Relaxed structures from a DFT study of interstitial Co in Dy2O3 (Ia-3)

They can include metastable forms and reference structures, such as a clean host or a free molecule. Learned potentials proposed many of the starting structures, and made any amorphous part.

A periodic cell (CoDy32O48, charge +3), relaxed in r2SCAN with forces of up to 0.12 eV/Å left:
81
Lattice="0 0 -10.5989 0 10.5989 0 10.5989 0 0" pbc="T T T"
Dy 2.656 2.995 -10.593
O 3.804 1.386 -9.562
O 6.766 3.947 -9.606
O 1.49 6.665 -9.533
O 4.206 9.091 -9.258
O 8.854 9.132 -9.293
O 9.532 1.489 -9.232
O 1.049 3.793 -9.218
O 6.639 1.093 -9.091
O 3.928 4.294 -9.126
O 6.604 7.043 -9.132
O 1.35 9.608 -9.134
O 9.135 6.603 -8.85
Dy 5.261 2.674 -8.296
Dy 0.174 7.972 -8.237
Dy 2.987 0.028 -7.967
Dy 7.66 5.125 -7.972
Dy 8.236 0.171 -7.925
Dy 2.312 5.27 -7.93
Co 7.949 7.947 -7.947
Dy 5.125 7.924 -7.66
Dy 0.037 2.623 -7.601
O 6.763 9.293 -7.043
O 1.371 1.003 -6.772
O 9.258 4.203 -6.806
O 3.948 6.289 -6.764
O 9.298 8.855 -6.761
O 4.249 1.503 -6.68
O 6.365 3.806 -6.665
O 1.092 6.804 -6.639
O 7.04 6.76 -6.599
O 3.808 9.231 -6.364
O 9.131 1.35 -6.292
O 1.494 3.912 -6.335
Dy 5.241 0.024 -5.28
Dy 2.643 2.303 -5.305
Dy 7.968 2.986 -5.269
Dy 5.282 5.241 -5.275
Dy 0.006 5.29 -5.291
Dy 2.674 7.6 -5.262
Dy 0.023 0.018 -5.243
Dy 7.925 8.236 -5.125
O 6.771 1.37 -4.296
O 3.829 3.928 -4.275
O 1.502 9.216 -4.25
O 9.093 6.639 -4.202
O 1.023 1.468 -3.929
O 9.563 3.803 -3.911
O 4.294 6.771 -3.928
O 6.291 9.132 -3.947
O 3.928 1.022 -3.829
O 6.681 4.25 -3.793
O 1.387 6.334 -3.804
O 9.232 9.532 -3.808
Dy 5.305 2.644 -2.997
Dy 0.029 7.929 -2.985
Dy 7.601 0.037 -2.675
Dy 2.996 5.304 -2.655
Dy 8.297 5.26 -2.623
Dy 2.302 10.592 -2.645
Dy 10.593 2.653 -2.304
Dy 5.269 7.966 -2.312
O 9.217 1.048 -1.504
O 1.37 4.274 -1.47
O 6.666 6.364 -1.489
O 3.911 9.562 -1.495
O 6.334 1.495 -1.388
O 4.276 3.829 -1.371
O 1.004 9.126 -1.37
O 9.607 6.764 -1.349
O 6.805 9.258 -1.095
O 1.469 1.37 -1.023
O 9.128 3.927 -1.002
O 3.795 6.679 -1.048
Dy 7.971 7.661 -0.173
Dy 5.274 5.278 -0.057
Dy 5.292 0.007 -0.008
Dy 0.018 0.057 -0.025
Dy 7.929 2.311 -0.029
Dy 0.059 5.273 -0.02
Dy 2.625 8.296 -0.036

A periodic cell (CoDy32O48, charge +3, atomic moments summing to 2 μB), relaxed in r2SCAN with forces of up to 0.19 eV/Å left:
81
Lattice="0 0 -10.5989 0 10.5989 0 10.5989 0 0" pbc="T T T"
Dy 2.658 3 -10.597
O 3.796 1.378 -9.561
O 6.747 3.899 -9.624
O 1.479 6.678 -9.524
O 4.201 9.09 -9.252
O 9.542 1.473 -9.223
O 1.042 3.808 -9.22
O 6.42 6.842 -9.248
O 8.745 9.088 -9.222
O 6.643 1.079 -9.077
O 3.916 4.279 -9.122
O 1.332 9.603 -9.125
O 9.115 6.593 -8.879
Dy 5.251 2.66 -8.302
Dy 0.171 7.988 -8.206
Dy 2.984 0.023 -7.961
Dy 7.641 5.088 -8.016
Dy 8.257 0.209 -7.88
Dy 2.314 5.274 -7.935
Co 7.949 7.948 -7.949
Dy 5.127 7.907 -7.691
Dy 0.048 2.637 -7.595
O 6.782 9.303 -7.018
O 1.383 1.018 -6.774
O 9.255 4.218 -6.82
O 3.967 6.292 -6.772
O 4.257 1.489 -6.677
O 6.355 3.824 -6.674
O 7.153 6.808 -6.676
O 1.097 6.806 -6.645
O 9.478 9.054 -6.649
O 3.82 9.218 -6.373
O 9.15 1.398 -6.273
O 1.502 3.919 -6.336
Dy 0.027 0.005 -5.26
Dy 5.249 0.015 -5.279
Dy 2.64 2.297 -5.3
Dy 7.966 3.002 -5.272
Dy 5.254 5.22 -5.256
Dy 0.009 5.295 -5.295
Dy 2.675 7.602 -5.263
Dy 7.996 8.294 -5.128
O 6.784 1.363 -4.299
O 3.828 3.921 -4.277
O 9.095 6.654 -4.218
O 1.519 9.216 -4.239
O 6.321 9.119 -3.956
O 1.049 1.491 -3.913
O 9.56 3.815 -3.916
O 4.286 6.767 -3.934
O 3.942 1.015 -3.829
O 6.674 4.246 -3.798
O 1.383 6.334 -3.803
O 9.251 9.547 -3.764
Dy 5.304 2.635 -2.985
Dy 0.034 7.932 -2.97
Dy 2.309 0.002 -2.651
Dy 7.602 0.03 -2.662
Dy 2.99 5.295 -2.647
Dy 8.295 5.267 -2.636
Dy 10.593 2.662 -2.313
Dy 5.264 7.964 -2.329
O 9.223 1.051 -1.5
O 1.357 4.282 -1.469
O 6.646 6.349 -1.534
O 3.916 9.562 -1.495
O 6.337 1.482 -1.382
O 4.249 3.806 -1.385
O 1.012 9.128 -1.364
O 9.577 6.776 -1.342
O 3.779 6.68 -1.059
O 6.803 9.242 -1.081
O 1.47 1.376 -1.021
O 9.114 3.934 -0.999
Dy 7.902 7.602 -0.17
Dy 5.29 0.001 -0.003
Dy 0.044 0.077 -0.042
Dy 7.931 2.295 -0.026
Dy 0.049 5.282 -0.019
Dy 5.271 5.291 -0.038
Dy 2.624 8.293 -0.036

A periodic cell (CoDy32O48, charge +1, atomic moments summing to 2 μB), relaxed in r2SCAN with forces of up to 0.20 eV/Å left:
81
Lattice="0 0 -10.5989 0 10.5989 0 10.5989 0 0" pbc="T T T"
O 3.799 1.377 -9.565
O 6.772 3.93 -9.566
O 1.487 6.66 -9.564
O 9.099 9.225 -9.525
O 9.52 1.525 -9.261
O 1.034 3.814 -9.242
O 6.329 6.796 -9.23
O 4.252 9.105 -9.226
O 6.631 1.068 -9.131
O 3.913 4.257 -9.115
O 9.193 6.289 -9.133
O 1.358 9.553 -9.092
Dy 5.281 2.671 -8.302
Dy 10.577 7.793 -8.319
Dy 8.186 0.032 -7.976
Dy 2.315 5.284 -7.95
Dy 7.571 5.294 -7.954
Dy 3.094 10.593 -7.941
Co 0.32 10.349 -7.689
Dy 10.55 2.731 -7.631
Dy 5.297 7.933 -7.603
O 1.368 1.071 -6.818
O 9.202 4.283 -6.792
O 3.912 6.349 -6.794
O 6.667 9.547 -6.789
O 4.261 1.49 -6.671
O 6.324 3.809 -6.676
O 1.026 6.762 -6.675
O 9.617 9.181 -6.706
O 9.106 1.374 -6.371
O 1.484 3.916 -6.356
O 6.793 6.683 -6.343
O 3.826 9.222 -6.331
Dy 2.666 2.33 -5.294
Dy 7.931 2.998 -5.305
Dy 5.29 5.315 -5.297
Dy 10.595 5.29 -5.282
Dy 2.626 7.624 -5.306
Dy 7.954 8.3 -5.308
Dy 5.299 10.594 -5.278
Dy 10.548 0.057 -5.109
O 6.798 1.371 -4.262
O 3.796 3.933 -4.267
O 9.102 6.679 -4.267
O 1.479 9.252 -4.226
O 1.073 1.542 -3.904
O 9.538 3.796 -3.933
O 4.234 6.808 -3.935
O 6.355 9.085 -3.938
O 3.93 1.05 -3.8
O 6.663 4.262 -3.813
O 1.366 6.348 -3.806
O 9.203 9.535 -3.772
Dy 5.294 2.662 -2.998
Dy 10.598 7.928 -2.979
Dy 2.987 5.305 -2.659
Dy 8.275 5.311 -2.664
Dy 2.325 0.009 -2.628
Dy 7.572 10.596 -2.645
Dy 10.589 2.675 -2.305
Dy 5.292 7.943 -2.319
O 9.206 1.05 -1.535
O 1.366 4.258 -1.51
O 6.659 6.347 -1.501
O 3.922 9.547 -1.499
O 6.324 1.496 -1.388
O 4.245 3.808 -1.382
O 9.54 6.8 -1.373
O 1.043 9.095 -1.361
O 9.086 3.935 -1.063
O 1.47 1.369 -1.038
O 3.788 6.679 -1.05
O 6.783 9.229 -1.041
Dy 10.536 -0.001 -0.083
Dy 5.284 0.008 -0.023
Dy 7.918 2.332 -0.027
Dy 2.64 2.99 -0.009
Dy 5.284 5.303 -0.009
Dy 10.588 5.282 -0.035
Dy 7.927 7.606 -0.007
Dy 2.655 8.279 -0.011

A periodic cell (CoDy32O48, charge -1), relaxed in r2SCAN with forces of up to 0.24 eV/Å left:
81
Lattice="0 0 -10.5989 0 10.5989 0 10.5989 0 0" pbc="T T T"
Dy 2.643 2.971 -10.586
O 3.896 1.4 -9.62
O 6.798 3.948 -9.577
O 1.514 6.658 -9.59
O 9.07 9.224 -9.619
O 9.512 1.573 -9.271
O 4.278 9.095 -9.258
O 1.352 9.432 -9.273
O 1.05 3.847 -9.246
O 6.343 6.802 -9.248
O 6.696 1.048 -9.127
O 3.939 4.264 -9.114
O 9.217 6.332 -9.138
Dy 5.332 2.664 -8.322
Dy 10.594 7.943 -8.293
Co 0.822 0.029 -7.981
Dy 3.162 0.014 -7.973
Dy 8.364 0.017 -7.969
Dy 2.319 5.316 -7.969
Dy 7.606 5.318 -7.97
Dy 10.593 2.702 -7.643
Dy 5.333 7.969 -7.615
O 9.214 4.303 -6.797
O 3.937 6.371 -6.826
O 6.692 9.584 -6.817
O 1.344 1.209 -6.676
O 4.275 1.534 -6.683
O 6.344 3.829 -6.69
O 1.05 6.792 -6.696
O 9.501 9.053 -6.665
O 6.794 6.684 -6.36
O 9.071 1.411 -6.324
O 1.507 3.984 -6.348
O 3.889 9.229 -6.321
Dy 5.337 0.031 -5.313
Dy 10.598 0.001 -5.315
Dy 2.643 2.35 -5.297
Dy 7.954 3.021 -5.313
Dy 0.005 5.326 -5.317
Dy 5.288 5.321 -5.321
Dy 2.641 7.656 -5.347
Dy 7.938 8.3 -5.304
O 6.803 1.407 -4.254
O 3.812 3.957 -4.26
O 9.096 6.68 -4.27
O 1.504 9.244 -4.262
O 4.248 6.822 -3.959
O 1.062 1.518 -3.911
O 9.561 3.827 -3.942
O 6.335 9.133 -3.941
O 3.944 1.075 -3.82
O 6.665 4.286 -3.818
O 1.379 6.366 -3.825
O 9.216 9.55 -3.804
Dy 5.303 2.673 -3
Dy 0.004 7.967 -3.015
Dy 2.316 0.02 -2.672
Dy 7.618 0.018 -2.674
Dy 2.99 5.317 -2.669
Dy 8.296 5.315 -2.669
Dy 0.005 2.666 -2.33
Dy 5.3 7.961 -2.339
O 9.214 1.087 -1.538
O 1.38 4.265 -1.514
O 6.666 6.347 -1.524
O 3.944 9.563 -1.525
O 6.339 1.501 -1.399
O 4.246 3.809 -1.381
O 9.56 6.809 -1.399
O 1.062 9.113 -1.434
O 1.503 1.392 -1.081
O 9.103 3.954 -1.065
O 3.815 6.672 -1.078
O 6.809 9.225 -1.092
Dy 2.648 8.287 -0.053
Dy 10.594 0.029 -0.035
Dy 7.943 2.335 -0.035
Dy 0.009 5.314 -0.021
Dy 5.293 5.307 -0.022
Dy 7.955 7.61 -0.026
Dy 5.339 10.598 -0.031

A periodic cell (CoDy32O48, atomic moments summing to 1 μB), relaxed in r2SCAN with forces of up to 0.18 eV/Å left:
81
Lattice="0 0 -10.5989 0 10.5989 0 10.5989 0 0" pbc="T T T"
O 3.87 1.399 -9.606
O 6.797 3.947 -9.578
O 1.505 6.669 -9.581
O 9.107 9.238 -9.575
O 9.514 1.557 -9.268
O 1.054 3.844 -9.256
O 4.275 9.11 -9.253
O 6.349 6.809 -9.248
O 1.355 9.459 -9.22
O 6.676 1.055 -9.132
O 3.937 4.267 -9.121
O 9.219 6.327 -9.136
Dy 5.326 2.677 -8.323
Dy 10.58 7.888 -8.284
Co 0.745 0.022 -7.973
Dy 3.179 0.015 -7.97
Dy 8.294 0.017 -7.97
Dy 2.326 5.317 -7.971
Dy 7.598 5.317 -7.97
Dy 10.579 2.748 -7.657
Dy 5.325 7.955 -7.616
O 9.217 4.306 -6.803
O 3.937 6.364 -6.818
O 6.675 9.577 -6.81
O 1.354 1.18 -6.724
O 4.273 1.523 -6.687
O 6.348 3.823 -6.691
O 1.053 6.789 -6.685
O 9.513 9.074 -6.672
O 9.106 1.395 -6.365
O 1.504 3.967 -6.36
O 6.797 6.686 -6.361
O 3.869 9.233 -6.333
Dy 5.328 0.021 -5.298
Dy 2.658 2.351 -5.296
Dy 7.957 3.013 -5.32
Dy 0.01 5.319 -5.305
Dy 5.3 5.32 -5.317
Dy 2.651 7.642 -5.332
Dy 7.942 8.293 -5.306
Dy 10.583 10.595 -5.261
O 6.812 1.398 -4.268
O 3.813 3.953 -4.269
O 9.106 6.683 -4.268
O 1.502 9.244 -4.261
O 4.258 6.818 -3.953
O 1.058 1.517 -3.931
O 9.559 3.82 -3.948
O 6.344 9.127 -3.939
O 3.942 1.074 -3.819
O 6.675 4.277 -3.824
O 1.384 6.362 -3.821
O 9.223 9.553 -3.799
Dy 5.308 2.674 -3.007
Dy 0.01 7.955 -3.007
Dy 2.327 0.018 -2.672
Dy 7.609 0.018 -2.671
Dy 3 5.317 -2.669
Dy 8.293 5.317 -2.67
Dy 0.009 2.68 -2.335
Dy 5.308 7.96 -2.334
O 9.222 1.083 -1.544
O 1.384 4.271 -1.522
O 6.675 6.356 -1.516
O 3.942 9.561 -1.522
O 6.345 1.507 -1.402
O 4.258 3.816 -1.388
O 9.559 6.814 -1.392
O 1.059 9.117 -1.412
O 1.501 1.39 -1.084
O 9.107 3.951 -1.071
O 3.814 6.681 -1.07
O 6.814 9.236 -1.075
Dy 10.582 0.038 -0.084
Dy 5.328 0.013 -0.043
Dy 7.942 2.34 -0.035
Dy 2.651 2.989 -0.01
Dy 0.011 5.315 -0.036
Dy 5.3 5.312 -0.022
Dy 7.957 7.62 -0.022
Dy 2.658 8.285 -0.046

A periodic cell (CoDy32O48, charge +2, atomic moments summing to 1 μB), relaxed in r2SCAN with forces of up to 0.15 eV/Å left:
81
Lattice="0 0 -10.5989 0 10.5989 0 10.5989 0 0" pbc="T T T"
Dy 2.647 2.997 -10.591
O 3.8 1.38 -9.563
O 6.755 3.903 -9.606
O 1.483 6.679 -9.528
O 6.381 6.818 -9.262
O 4.216 9.099 -9.254
O 8.892 9.138 -9.308
O 9.546 1.498 -9.23
O 1.036 3.814 -9.218
O 6.652 1.073 -9.087
O 3.916 4.276 -9.122
O 1.353 9.596 -9.124
O 9.107 6.574 -8.894
Dy 5.261 2.659 -8.301
Dy 0.129 7.99 -8.222
Dy 2.99 0.018 -7.962
Dy 7.621 5.141 -7.988
Dy 8.277 0.156 -7.909
Dy 2.309 5.279 -7.935
Co 7.949 7.948 -7.949
Dy 5.169 7.906 -7.675
Dy 0.037 2.638 -7.596
O 6.79 9.321 -7.003
O 1.382 1.022 -6.775
O 9.246 4.224 -6.81
O 3.945 6.3 -6.773
O 4.262 1.483 -6.679
O 6.351 3.799 -6.667
O 1.083 6.797 -6.643
O 7.005 6.758 -6.589
O 9.516 9.078 -6.636
O 3.815 9.217 -6.369
O 9.142 1.394 -6.292
O 1.498 3.917 -6.334
Dy 0.014 0.005 -5.264
Dy 5.262 0.002 -5.29
Dy 2.651 2.3 -5.306
Dy 7.966 2.995 -5.274
Dy 0.006 5.293 -5.294
Dy 5.293 5.262 -5.284
Dy 2.668 7.603 -5.269
Dy 7.987 8.281 -5.178
O 6.785 1.36 -4.297
O 3.839 3.931 -4.288
O 9.101 6.654 -4.22
O 1.513 9.22 -4.238
O 6.329 9.11 -3.955
O 1.058 1.501 -3.908
O 9.563 3.807 -3.912
O 4.282 6.774 -3.935
O 3.946 1.011 -3.833
O 6.681 4.253 -3.801
O 1.381 6.332 -3.802
O 9.244 9.543 -3.763
Dy 5.308 2.644 -3
Dy 0.03 7.935 -2.973
Dy 7.601 0.023 -2.666
Dy 2.995 5.296 -2.654
Dy 2.303 0.001 -2.643
Dy 8.296 5.274 -2.632
Dy 10.59 2.653 -2.298
Dy 5.269 7.961 -2.326
O 9.216 1.044 -1.497
O 1.353 4.286 -1.465
O 6.654 6.353 -1.535
O 3.917 9.564 -1.496
O 6.335 1.49 -1.386
O 4.241 3.796 -1.39
O 1.017 9.121 -1.363
O 9.569 6.785 -1.343
O 3.786 6.676 -1.06
O 6.796 9.242 -1.078
O 1.459 1.366 -1.01
O 9.113 3.937 -1.001
Dy 7.91 7.615 -0.121
Dy 0.005 0.034 -0.014
Dy 5.293 0.005 -0.004
Dy 7.931 2.303 -0.024
Dy 0.036 5.295 -0.008
Dy 5.284 5.293 -0.034
Dy 2.631 8.293 -0.029

A periodic cell (CoDy32O48, charge +4, atomic moments summing to 1 μB), relaxed in r2SCAN with forces of up to 0.21 eV/Å left:
81
Lattice="0 0 -10.5989 0 10.5989 0 10.5989 0 0" pbc="T T T"
Dy 2.659 2.987 -10.591
O 3.808 1.383 -9.56
O 6.764 3.951 -9.613
O 1.48 6.665 -9.53
O 4.2 9.08 -9.259
O 8.8 9.116 -9.259
O 9.53 1.478 -9.232
O 1.05 3.79 -9.222
O 6.638 1.101 -9.082
O 3.927 4.298 -9.129
O 6.641 7.096 -9.115
O 1.347 9.615 -9.135
O 9.118 6.641 -8.798
Dy 5.251 2.677 -8.294
Dy 0.218 7.977 -8.232
Dy 2.987 0.034 -7.966
Dy 7.668 5.081 -7.975
Dy 8.229 0.216 -7.922
Dy 2.311 5.263 -7.93
Co 7.949 7.948 -7.949
Dy 5.081 7.919 -7.664
Dy 0.047 2.62 -7.603
O 6.779 9.256 -7.097
O 1.371 0.999 -6.768
O 9.26 4.196 -6.815
O 3.951 6.28 -6.763
O 9.257 8.801 -6.781
O 4.249 1.507 -6.675
O 6.367 3.819 -6.665
O 1.099 6.816 -6.638
O 7.096 6.779 -6.637
O 3.818 9.231 -6.367
O 9.133 1.346 -6.284
O 1.491 3.914 -6.336
Dy 5.219 0.038 -5.255
Dy 2.64 2.31 -5.306
Dy 7.967 2.985 -5.263
Dy 5.256 5.219 -5.258
Dy 0.007 5.291 -5.291
Dy 2.676 7.601 -5.252
Dy 0.039 0.044 -5.219
Dy 7.92 8.229 -5.081
O 6.767 1.37 -4.299
O 3.823 3.923 -4.268
O 1.506 9.221 -4.25
O 9.083 6.638 -4.195
O 6.282 9.132 -3.951
O 1.03 1.475 -3.924
O 9.561 3.807 -3.914
O 4.297 6.767 -3.927
O 3.924 1.03 -3.822
O 6.676 4.249 -3.79
O 1.383 6.336 -3.807
O 9.232 9.529 -3.819
Dy 5.307 2.64 -2.988
Dy 0.036 7.93 -2.986
Dy 7.602 0.046 -2.678
Dy 2.988 5.306 -2.658
Dy 8.295 5.25 -2.62
Dy 2.311 10.59 -2.641
Dy 10.591 2.658 -2.311
Dy 5.263 7.965 -2.313
O 9.221 1.048 -1.508
O 1.375 4.267 -1.476
O 6.665 6.367 -1.479
O 3.916 9.56 -1.491
O 6.336 1.491 -1.383
O 4.268 3.821 -1.375
O 1.001 9.129 -1.371
O 9.615 6.763 -1.347
O 6.814 9.258 -1.103
O 1.476 1.374 -1.031
O 9.13 3.927 -0.999
O 3.792 6.675 -1.048
Dy 7.977 7.667 -0.218
Dy 5.259 5.253 -0.08
Dy 5.291 0.007 -0.007
Dy 0.043 0.079 -0.041
Dy 7.93 2.312 -0.035
Dy 0.08 5.258 -0.044
Dy 2.622 8.294 -0.047

A periodic cell (CoDy32O48, charge +4, atomic moments summing to 2.9 μB), relaxed in r2SCAN with forces of up to 0.23 eV/Å left:
81
Lattice="0 0 -10.5989 0 10.5989 0 10.5989 0 0" pbc="T T T"
Dy 2.659 2.974 -10.593
O 3.822 1.378 -9.556
O 6.774 3.963 -9.581
O 1.448 6.68 -9.535
O 9.058 9.241 -9.468
O 9.549 1.536 -9.256
O 4.219 9.063 -9.261
O 1.051 3.793 -9.226
O 1.405 9.637 -9.151
O 6.659 1.081 -9.087
O 3.932 4.301 -9.116
O 6.649 7.077 -9.089
O 9.071 6.706 -8.634
Dy 5.258 2.66 -8.295
Dy 0.254 8.039 -8.243
Dy 3.009 0.029 -7.962
Dy 8.314 0.212 -8.009
Dy 7.583 5.085 -7.888
Dy 2.29 5.268 -7.935
Co 7.949 7.948 -7.949
Dy 5.045 7.856 -7.654
Dy 0.04 2.638 -7.602
O 6.827 9.19 -7.263
O 1.366 0.996 -6.781
O 9.238 4.216 -6.81
O 9.249 8.819 -6.807
O 4.248 1.504 -6.671
O 3.893 6.259 -6.746
O 6.349 3.761 -6.641
O 1.08 6.832 -6.636
O 6.839 6.655 -6.428
O 3.851 9.216 -6.362
O 9.123 1.334 -6.316
O 1.477 3.919 -6.341
Dy 2.64 2.324 -5.304
Dy 7.966 2.967 -5.253
Dy 0.005 5.292 -5.285
Dy 5.284 5.257 -5.261
Dy 0.037 0.045 -5.222
Dy 5.202 0.057 -5.231
Dy 2.661 7.599 -5.244
Dy 7.916 8.178 -5.087
O 6.764 1.366 -4.292
O 1.496 9.225 -4.254
O 3.81 3.916 -4.25
O 9.092 6.636 -4.18
O 6.292 9.119 -3.981
O 1.023 1.479 -3.937
O 9.562 3.802 -3.917
O 4.279 6.772 -3.919
O 3.917 1.031 -3.819
O 6.683 4.241 -3.776
O 1.377 6.338 -3.797
O 9.22 9.516 -3.83
Dy 5.298 2.65 -2.987
Dy 0.033 7.937 -2.978
Dy 7.604 0.046 -2.686
Dy 2.994 5.297 -2.664
Dy 2.304 -0.001 -2.634
Dy 8.293 5.251 -2.612
Dy 0.001 2.647 -2.311
Dy 5.265 7.958 -2.32
O 9.214 1.056 -1.522
O 1.381 4.266 -1.479
O 6.677 6.379 -1.468
O 3.921 9.557 -1.501
O 6.335 1.495 -1.381
O 4.275 3.818 -1.361
O 1.02 9.124 -1.379
O 9.605 6.777 -1.317
O 6.805 9.26 -1.118
O 1.489 1.381 -1.048
O 9.133 3.931 -1.006
O 3.803 6.671 -1.044
Dy 7.981 7.718 -0.211
Dy 0.097 5.24 -0.066
Dy 5.261 5.252 -0.077
Dy 2.637 8.296 -0.055
Dy 0.014 0.041 -0.037
Dy 5.293 0.005 -0.013
Dy 7.931 2.331 -0.045

A periodic cell (CoDy32O48, charge +5, atomic moments summing to 1.9 μB), relaxed in r2SCAN with forces of up to 0.14 eV/Å left:
81
Lattice="0 0 -10.5989 0 10.5989 0 10.5989 0 0" pbc="T T T"
O 3.781 1.373 -9.568
O 6.766 3.921 -9.574
O 1.504 6.709 -9.546
O 1.004 3.853 -9.254
O 6.617 1.139 -9.196
O 6.309 6.792 -9.233
O 4.201 9.118 -9.241
O 9.193 9.424 -9.23
O 9.996 1.292 -9.147
O 3.889 4.256 -9.137
O 9.175 6.33 -9.133
O 1.156 9.702 -8.932
Dy 5.229 2.703 -8.302
Dy 0.009 7.724 -8.3
Dy 2.336 5.295 -7.958
Dy 7.554 5.288 -7.957
Dy 3.075 10.591 -7.956
Dy 7.84 10.586 -7.962
Co 10.454 10.596 -7.956
Dy 0.007 2.861 -7.613
Dy 5.226 7.882 -7.609
O 1.158 0.886 -6.986
O 9.175 4.254 -6.78
O 3.89 6.328 -6.776
O 10.001 9.294 -6.771
O 9.203 1.146 -6.698
O 4.198 1.466 -6.673
O 6.306 3.792 -6.679
O 1.001 6.729 -6.659
O 6.617 9.443 -6.72
O 1.504 3.877 -6.373
O 6.769 6.665 -6.343
O 3.78 9.211 -6.346
Dy 2.714 2.368 -5.256
Dy 7.877 3.012 -5.29
Dy 5.276 5.309 -5.303
Dy 10.587 5.272 -5.25
Dy 2.615 7.606 -5.296
Dy 7.867 8.238 -5.223
Dy 5.234 10.56 -5.246
Dy 10.588 0.054 -5.051
O 6.83 1.324 -4.328
O 3.797 3.926 -4.257
O 9.095 6.657 -4.263
O 1.472 9.259 -4.234
O 1.097 1.554 -3.945
O 9.521 3.757 -3.946
O 4.232 6.8 -3.926
O 6.348 9.062 -3.905
O 3.952 1.062 -3.79
O 6.687 4.239 -3.848
O 1.354 6.332 -3.805
O 9.196 9.525 -3.814
Dy 5.3 2.673 -2.999
Dy 10.597 7.899 -2.994
Dy 2.974 5.291 -2.656
Dy 8.277 5.292 -2.656
Dy 2.375 10.593 -2.659
Dy 7.578 10.592 -2.657
Dy 10.597 2.687 -2.323
Dy 5.301 7.914 -2.315
O 9.195 1.061 -1.503
O 1.355 4.251 -1.51
O 6.688 6.348 -1.469
O 3.95 9.525 -1.525
O 6.348 1.522 -1.411
O 4.235 3.785 -1.389
O 9.523 6.827 -1.37
O 1.098 9.032 -1.373
O 1.471 1.325 -1.082
O 9.096 3.927 -1.051
O 3.798 6.661 -1.058
O 6.828 9.261 -0.985
Dy 10.586 10.53 -0.265
Dy 5.233 0.028 -0.071
Dy 7.866 2.349 -0.092
Dy 10.587 5.312 -0.064
Dy 2.713 8.218 -0.059
Dy 2.619 2.978 -0.021
Dy 5.277 5.273 -0.015
Dy 7.882 7.576 -0.023

A periodic cell (CoDy32O48, charge +5, atomic moments summing to 3.8 μB), relaxed in r2SCAN with forces of up to 0.19 eV/Å left:
81
Lattice="0 0 -10.5989 0 10.5989 0 10.5989 0 0" pbc="T T T"
Dy 7.911 7.556 -10.579
O 3.857 1.356 -9.59
O 6.791 3.933 -9.552
O 1.504 6.7 -9.499
O 9.088 9.131 -9.48
Co 1.058 1.316 -9.289
O 9.696 1.389 -9.272
O 1.298 10.045 -9.294
O 1.132 3.179 -9.238
O 3.895 4.249 -9.151
O 6.345 6.809 -9.213
O 4.229 9.083 -9.239
O 6.756 1.068 -9.106
O 9.273 6.265 -9.072
Dy 5.343 2.662 -8.28
Dy 10.545 7.845 -8.225
Dy 2.373 5.322 -7.885
Dy 7.549 5.327 -7.927
Dy 3.193 10.547 -7.935
Dy 8.29 10.556 -7.902
Dy 5.316 7.934 -7.594
O 1.307 1.176 -7.467
Dy 10.351 2.864 -7.458
O 3.917 6.32 -6.795
O 6.68 9.56 -6.8
O 4.204 1.487 -6.682
O 6.318 3.807 -6.661
O 9.119 4.404 -6.669
O 1.059 6.773 -6.649
O 9.585 9.104 -6.632
O 1.403 3.896 -6.379
O 9.145 1.409 -6.336
O 6.767 6.695 -6.33
O 3.831 9.202 -6.325
Dy 5.314 0 -5.292
Dy 2.702 2.388 -5.27
Dy 5.319 5.319 -5.281
Dy 2.673 7.6 -5.29
Dy 7.929 8.271 -5.292
Dy 7.893 3.03 -5.242
Dy 10.59 5.342 -5.233
Dy 10.52 10.567 -5.214
O 6.783 1.383 -4.282
O 3.788 3.932 -4.275
O 1.515 9.25 -4.293
O 9.097 6.685 -4.218
O 1.094 1.489 -3.897
O 9.56 3.808 -3.887
O 4.264 6.8 -3.916
O 6.355 9.115 -3.935
O 3.925 1.064 -3.817
O 6.679 4.273 -3.794
O 1.39 6.343 -3.779
O 9.255 9.588 -3.78
Dy 5.329 2.66 -3.014
Dy 0.014 7.906 -3.036
Dy 7.561 0.023 -2.704
Dy 3.021 5.333 -2.657
Dy 2.369 10.527 -2.744
Dy 8.272 5.312 -2.641
Dy 10.568 2.712 -2.319
Dy 5.331 7.954 -2.329
O 9.192 1.101 -1.576
O 6.688 6.364 -1.483
O 3.963 9.569 -1.506
O 6.338 1.506 -1.375
O 4.367 3.882 -1.438
O 1.438 4.191 -1.436
O 1.089 9.073 -1.446
O 9.61 6.824 -1.339
O 9.14 3.962 -1.018
O 3.812 6.702 -1.045
O 6.891 9.234 -1.043
O 1.297 1.326 -0.515
Dy 10.236 10.247 -0.347
Dy 2.903 3.034 -0.102
Dy 0.002 5.373 -0.084
Dy 2.706 8.276 -0.065
Dy 7.906 2.348 -0.044
Dy 5.332 5.345 -0.002
Dy 5.379 10.566 -0.01
